Simulation summary

When cubic NaSbF6 in Fm-3m, #225 (uniaxial strain ∥ [111]: +3%) is calculated with LDA, the computed band gap is 4.6 eV. When fluorite-type SrCl2 in Fm-3m, #225 is calculated with PBEsol, the computed band gap is 5.3 eV. When it is measured, the band gap is 7.5 eV (Cl K and L2). We ran HSE06 on tetragonal AlBN2 in P-4m2, #115 and found that its computed band gap is 4.4 eV. When rock-salt PbSe in Fm-3m, #225 (6 GPa) is calculated with B3PW91, the computed band gap is 0.3 eV. Measurements on PbSe (Fm-3m) at ambient pressure find a band gap of 0.28 eV (direct). We ran WC on rhombohedral Sb in R-3m, #166 (2 GPa) and found that its computed band gap is 0.0 eV. When Sb (amorphous) at ambient pressure is measured, the band gap is 0.1 eV. We ran LDA on B2 SiRu and found that its computed band gap is 0.0 eV. In experiments on SiRu (P213), the band gap is 0.31 eV (activated resistivity). When layered LiCoO2 in R-3m (-3% biaxial strain in the (10-10) plane) is calculated with HSE06, the computed band gap is 4.1 eV. We ran PW91 on cubic LiCd in Fd-3m, #227 (cell parameters taken from LiAl) and found that its computed band gap is 0.0 eV.